Computed values

Crystal; Space group; Case; Method; Result; measured
Li2WO4; Fd-3m; temperature: 300; r²SCAN+U; phonon thermal conductivity in the c direction at 300 K from the BTE with r2SCAN+U force constants 1.93 W m⁻¹ K⁻¹; -
BiSbTeSe2; No. 160; -; HSE; calculated band gap 0.62 eV; BiSbTeSe2 (tetradymite solid solution, R-3m): band gap 0.3 eV (77 K, scanning tunneling spectroscopy)